Computed values

trigonal WTa2N3 [P3, #143] was studied in vdW-DF-cx, where its calculated band gap equals 0.00 eV.
tetragonal Y2PN2 [I4/mmm, #139] (in the unit cell of U2PN2) was studied in PBEsol+SOC, where its density of states within about 0.2 eV of the Fermi level equals 0.965 states/eV per atom.
Within r2SCAN, orthorhombic TaCa2O3 [Immm, #71] (external pressure of 4 GPa) is found to have a volume of 12.0 Å³ per atom.
triclinic C16H4Cl4N4 [P-1, #2] (external pressure of 1.5 GPa) was studied in HSE12s, where its calculated band gap equals 2.23 eV.
Within M08-SO, Ba2HgAs2 [Cmc21] (-2.4% biaxial strain in the (001) plane) is found to have a calculated smallest direct gap of 1.786 eV.
orthorhombic Ag2Te3 [Fdd2, #43] (sheared by +3.6% between the [001] and [100] axes) was studied in PBEsol, where its calculated band gap equals 0.00 eV.
cubic TiZr3O8 [P-43m, #215] was studied in LDA, where its hole mass (harmonic mean over directions) equals 2.173 m_e.
tetragonal MoBaO4 [I41/a, #88] (external pressure of 16 GPa) was studied in GLLB-SC (remark: doubtful), where its electron effective mass equals 2.52 electron masses.
Within PBEsol, orthorhombic PdNb5TiTa [Immm, #71] ([100] axis strained uniaxially by -2.4%) is found to have a density of states within about 0.2 eV of the Fermi level of 1.240 states/eV per atom, an energy relative to the unstrained cell of 4.629 meV/atom and a uniaxial stress, positive in tension of -3.701 GPa.
Within HSE12s, rhombohedral In2Hf2C [R-3m, #166] (+3% (0001) biaxial strain) is found to have a density of states within about 0.2 eV of the Fermi level of 0.299 states/eV per atom.
Within r2SCAN, tetragonal Al5Ni2Hf [I4/mmm, #139] is found to have a lattice constant a of 3.978 Å, a lattice constant c of 14.41 Å, a density of 6.274 g/cm³, a mean distance to the nearest neighbour of 2.501 Å, a shortest distance from Ni to its first shell of neighbours of 2.397 Å and a longest distance from Ni to its first shell of neighbours of 2.827 Å.
Within HSE06, cubic Au3Cr [Pm-3m, #221] (-2% (001) biaxial strain) is found to have a calculated band gap of 0.00 eV.
eta-Sn4Au [Ccce, #68] was studied in MS-B86bl, where its density of states within about 0.2 eV of the Fermi level equals 0.431 states/eV per atom.
tetragonal MoFeBa2O6 [P4/mmm, #123] was studied in r2SCAN (remark: doubtful), where its magnetic moment equals 0.40 μB per atom. Experiment gives MoFeBa2O6 (Fm-3m) a saturation moment per atom of 0.37 μB (polycrystal, 8 K, SQUID magnetometry).
orthorhombic Al7Cu2Pt5 [Cmmm, #65] (-0.8% (001) biaxial strain) was studied in r2SCAN (remark: doubtful), where its energy relative to the unstrained cell equals 1.145 meV/atom.
Ba2CaUO6 [Fm-3m] was studied in MACE-MPA-0 (machine-learned potential), where its lowest optical phonon at the zone centre (negative if imaginary) equals -137.3 cm⁻¹.
trigonal Nb6C [P-31m, #162] was studied in PBEsol, where its density of states within about 0.2 eV of the Fermi level equals 0.979 states/eV per atom.
triclinic C14H22CuN4 [P-1, #2] was studied in r²SCAN+D3(BJ)-ATM (remark: doubtful), where its hole mass (harmonic mean over directions) equals 7.710 m_e.
orthorhombic W2B3 [Imm2, #44] (+1% (100) biaxial strain) was studied in r2SCAN, where its lattice constant a equals 3.021 Å, its lattice constant b equals 3.115 Å, its lattice constant c equals 10.48 Å, its density equals 13.47 g/cm³, its mean distance to the nearest neighbour equals 1.994 Å and its shortest distance from W to its first shell of neighbours equals 2.262 Å.
Within PBEsol+DMFT, trigonal Mg3Co2 [P-3m1, #164] (in the unit cell of Co2In3) is found to have a largest lasting moment of a d shell in the paramagnet of 0.573 μB, a largest instantaneous moment of a d shell of 1.378 μB and a mass enhancement of the quasiparticles of 2.048.
hexagonal MoNbSeTe3 [P-6m2, #187] ([1-100] axis strained uniaxially by -1.5%) was studied in BEEF-vdW, where its density of states within about 0.4 eV of the Fermi level equals 0.632 states/eV per atom, its energy relative to the unstrained cell equals 1.671 meV/atom and its uniaxial stress, positive in tension equals -1.280 GPa.
Within r²SCAN+rVV10+SOC, monoclinic Pb4H8N2S2 [C2/c, #15] is found to have a volume of 16.0 Å³ per atom.
Within PET-OMAD-S (machine-learned potential), hexagonal LiSrAs [P63/mmc, #194] is found to have a shear modulus (Hill average) of 32.71 GPa, a Young's modulus (Hill average) of 77.07 GPa, an elastic constant C11 of 92.57 GPa, an elastic constant C12 of 15.77 GPa, an elastic constant C13 of 23.07 GPa and an elastic constant C33 of 56.53 GPa.
D019 WCo3 [P63/mmc] (spins alternating (0001) planes) was studied in TM, where its density of states within about 0.2 eV of the Fermi level equals 0.965 states/eV per atom and its largest spin moment on one atom equals 0.090 μB.